With r²SCAN, we obtain for Cs2TlCd2F7 in I4/mmm a volume per atom of 19.4 A^3/atom.

With r²SCAN, we obtain for TmCu4Ag in F-43m a volume per atom of 14.5 A^3/atom.

With r²SCAN, we obtain for Ti4FeSb2 in I4/mcm a volume per atom of 18.6 A^3/atom.

With r2SCAN+rVV10, we obtain for Li2TlScI6 in R3 a volume per atom of 35.1 A^3/atom.

With r²SCAN, we obtain for YCu2Zn10 in Fmmm a volume per atom of 14.7 A^3/atom.

Calculations on LaPdAg2In4 in R-3m with r²SCAN yield a volume per atom of 22.5 A^3/atom.

With r²SCAN, we obtain for Cs2KIF8 in I-4m2 a volume per atom of 20.1 A^3/atom.

With r²SCAN, we obtain for Sc8CAs3Se3 in R-3m a volume per atom of 20.9 A^3/atom.

Calculations on ScHfZn4 in F-43m with r²SCAN yield a volume per atom of 16.3 A^3/atom.

With r2SCAN+rVV10, we obtain for CsTlTe2Se4 in I-42m a volume per atom of 32.4 A^3/atom.

With r²SCAN, we obtain for TiTa2W5 in I4/mmm a volume per atom of 16.3 A^3/atom.

Calculations on La6Bi3Sb2Se in C2/m with r2SCAN+rVV10 yield a volume per atom of 34.5 A^3/atom.

With r²SCAN, we obtain for TbIr2Si2 in I4/mmm a volume per atom of 16.4 A^3/atom. Measurements on it find a volume of 16.22 Å³/atom (diffraction).

With r²SCAN, we obtain for CrRu6Ga5 in Cmmm a volume per atom of 13.5 A^3/atom.

With r²SCAN, we obtain for Na3Y2(BO3)3 in Amm2 a volume per atom of 11.0 A^3/atom.

With r²SCAN, we obtain for Y2Pd3ZnSn4 in P-4m2 a volume per atom of 21.5 A^3/atom.

Calculations on Rh2GeSi in Pmn21 with r²SCAN yield a volume per atom of 14.3 A^3/atom.

With r²SCAN, we obtain for Ca3Zn2Al4 in C2/m a volume per atom of 22.0 A^3/atom.

Calculations on MnTi2Te6 in C2/m with r2SCAN+rVV10 yield a volume per atom of 27.1 A^3/atom.

With r2SCAN+rVV10, we obtain for Sn3Te2S in C2/c a volume per atom of 29.3 A^3/atom.

Calculations on Ce3CrN6 in Cmc21 with r²SCAN yield a volume per atom of 14.4 A^3/atom.

Calculations on TaFe3 in R3m with r²SCAN yield a volume per atom of 13.1 A^3/atom.

With r²SCAN, we obtain for Ca2MgZn3In4 in P-4m2 a volume per atom of 23.3 A^3/atom.

With r2SCAN+U, we obtain for Co2Fe3V(PO4)6 in P1 a volume per atom of 12.0 A^3/atom.

With r2SCAN+rVV10, we obtain for TlCuThTe3 in Cmcm a volume per atom of 31.8 A^3/atom.

Calculations on Ti3Al in Pmmn with r²SCAN yield a volume per atom of 16.7 A^3/atom. As measured, Ti3Al (P63/mmc) has a volume of 16.72 Å³/atom (300 K, diffraction).

With r²SCAN, we obtain for Tc8N in P-3m1 a volume per atom of 13.3 A^3/atom.

Calculations on Pd7GeAs2 in I4/mmm with r²SCAN yield a volume per atom of 16.0 A^3/atom.

Calculations on Sr2RhPd3Ga4 in P-4m2 with r²SCAN yield a volume per atom of 19.6 A^3/atom.

Calculations on BaCaNi in P21/m with r2SCAN+rVV10 yield a volume per atom of 34.5 A^3/atom.

With r²SCAN, we obtain for Li3Cu3MnO8 in R-3m a volume per atom of 9.2 A^3/atom.

Calculations on Ti8Al in I4/mmm with r²SCAN yield a volume per atom of 17.1 A^3/atom.